Calculations on B substituting for Si complexed with a Si vacancy (B_Si–V_Si) in zinc-blende Si₀.₅Ge₀.₅ (an ordered alloy, charge 0, spin 1/2, about Cs symmetry, nucleus: Si with 4 Ge at 2.41 Å, 6.1 Å from the atom with the most spin) with PBEsol on HSE06 geometries yield a net spin on the atom (in its Voronoi cell) of 0.014 electrons.

Calculations on the 18 Ga atoms in amorphous multicomponent oxide with In, Ga and Zn cations in a mole ratio of 2:1:1 (non-defective cell, melt-quench realization 4) with r²SCAN (remark: not checked against measurements; a learned potential made the glass) yield a standard deviation over atoms of the initial-state Ga 1s shift of 0.20 eV, a lowest initial-state Ga 1s binding-energy shift (relative to their mean) of -0.45 eV and a highest initial-state Ga 1s binding-energy shift (relative to their mean) of 0.32 eV.

With r²SCAN, we obtain for C on Si's site next to interstitial Na in alpha-quartz SiO2 (P3221) (charge +1, C1 symmetry, local vibrational mode: the 3rd highest of 5, in a phonon gap) a share of the mode's kinetic energy (on the defect's C) of 0.35, a share of the mode's kinetic energy (on an O 1.36 Å from the defect's C) of 0.22, a share of the mode's kinetic energy (on an O 1.41 Å from the defect's C) of 0.10, a share of the mode's kinetic energy (on a nearby Si) of 0.07, a share of the mode's kinetic energy (on an O 1.42 Å from the defect's C) of 0.04 and a share of the mode's kinetic energy (on a nearby O) of 0.04.

Calculations on the etch step (*N)SiF3 + CHF3(g) → *N(CHF2) + SiF4(g) (CHF3 breaking the last Si-N back bond; once the site has reacted with 2 HF) on (0001) surface of β-Si₃N₄ covered with 6.0 F/nm² and 6.0 NH/nm² (1.50 nm² surface cell) with RPBE//r²SCAN+rVV10 (remark: not checked against measurements) yield an adsorption energy before reaction (negative if bound) of 0.11 eV, a reaction energy (from the separated reactants to the separated products) of -0.53 eV, a reaction energy (from the separated reactants to the separated products, at the best site found) of -0.73 eV and a reaction energy (from the separated reactants to the adsorbed products, before desorption) of -0.33 eV.

With PBEsol, we obtain for L21 Ni₂HfSn a lattice constant a of 6.200 Å. In the lab, it shows a = 6.24 Å (diffraction).

Calculations on the gas-phase dissociation Zn(allyl)Me⁻ → Zn(allyl) + CH3⁻ with ωB97M-V//ωB97X-D3(BJ) (remark: not checked against measurements; the ion is at best metastable) yield a dissociation energy at 0 K of 2.72 eV.

Calculations on the gas-phase reaction BiMe2(NMe2) → BiMe2 + NMe2 with CCSD(T)//PBE0-D3(BJ) (remark: not checked against measurements) yield a bond dissociation enthalpy at 298 K of 187.3 kJ/mol.

With HSE06, we obtain for Zn substituting for Hf (Zn_Hf) in zircon-type HfSiO₄ (each chemical potential set to the energy per atom of the pure element) (remark: a hybrid suits this metal reservoir poorly; not checked against measurements) a formation energy with Fermi level in mid gap of 7.57 eV, a most stable charge with Fermi level in mid gap of -2 e, a formation energy with Fermi level at valence band top (charge 0) of 12.31 eV and a formation energy with Fermi level at valence band top (charge -2) of 14.78 eV.

With HSE06 (partly with r²SCAN force constants) + T-matrix and Boltzmann transport, we obtain for interstitial Mn in C (Fd-3m) (charge +1, no free-carrier scattering, 1e20 defects/cm³) (remark: the same calculation in r2SCAN missed its lab check on dopants that give free carriers; from a small supercell, whose images affect the defect strongly) a mean phonon-defect scattering rate from the force-constant change alone (4 THz) of 12 ns⁻¹, a mean phonon-defect scattering rate from the force-constant change alone (6 THz) of 190 ns⁻¹, a mean phonon-defect scattering rate from the force-constant change alone (8 THz) of 660 ns⁻¹, a mean phonon-defect scattering rate from the force-constant change alone (12 THz) of 270 ns⁻¹, a mean phonon-defect scattering rate from the force-constant change alone (16 THz) of 220 ns⁻¹ and a mean phonon-defect scattering rate from the force-constant change alone (24 THz) of 190 ns⁻¹.

With PBE0-D3(BJ)//ωB97X-D3(BJ), we obtain for the gas-phase dissociative electron attachment e⁻ + TiF4(NHMe2) → TiF3(NHMe2) + F⁻ (remark: not checked against measurements) a thermochemical threshold energy at 0 K of 2.10 eV.

With ωB97M-V//ωB97X-D3(BJ), we obtain for the electron-induced loss of a singly charged oxygen cation from gas-phase MoO₂I leaving neutral MoOI and 2 free electrons (remark: not checked against measurements) a thermochemical threshold energy at 0 K of 19.82 eV.

With HSE06 on r²SCAN geometries, we obtain for an O atom (bonded to 3 Ga; 2.60 Å from the defect) at an O vacancy (charge +2; the missing O was bonded to 3 Ga; nearest metals Ga at 2.0 Å, Ga at 2.1 Å, Ga at 2.7 Å, Ga at 3.0 Å and Ga at 3.0 Å) in amorphous Ga2O3 (remark: such values missed their lab check; a learned potential made the glass) a quadrupole coupling C_Q of ¹⁷O of 4.45 MHz.

With LDA, we obtain for an anatase TiO₂ supercell of 16 formula units with 1 N and 1 F substituting for O (lowest arrangement found, stress-free, space group Pmm2, the ideal anatase cell's axes a ≤ b, single domain at 0 K and fixed strain) (remark: the same calculation in r2SCAN+rVV10 missed its lab check) a mean static permittivity of 43.0, a static permittivity along a of 49.9, a static permittivity along b of 52.4 and a static permittivity along c of 26.7.

With scalar-relativistic r²SCAN, we obtain for an isolated pair of neutral Si and Rb atoms (lowest electronic state found, spin-unrestricted) an expectation value of S² (1.1 Å apart) of 0.77, an expectation value of S² (1.2 Å apart) of 0.77, an expectation value of S² (1.3 Å apart) of 0.77, an expectation value of S² (1.4 Å apart) of 0.77, an expectation value of S² (1.5 Å apart) of 0.77 and an expectation value of S² (1.6 Å apart) of 0.77.

Calculations on Si substituting for Sn (Si_Sn) in rutile SnO₂ (P4₂/mnm) (uncharged defects, mean over crystal directions) with r²SCAN + T-matrix and Boltzmann transport (remark: this method missed its lab check) yield a threshold defect concentration (lowering the lattice thermal conductivity at 300 K by 10%) of 4.4e+19 cm⁻³ and a threshold defect concentration (lowering the lattice thermal conductivity at 300 K by 50%) of 6.5e+20 cm⁻³.

With PBEsol + Landauer transport, we obtain for Sc at the Σ5 [001] symmetric tilt grain boundary with (210) boundary plane in fcc Ir (solute in place of Ir, solute density per area 1.21 nm⁻²) (remark: the same calculation in r2SCAN missed its lab check on pure metals' clean boundaries; may not be converged) a specific resistance added to the clean boundary's of 0.063 fΩ m², a specific resistance of 0.511 fΩ m², a mean electron reflection probability of 51.3 % and a Landauer conductance per area of 1.005 ×10¹⁵ S/m².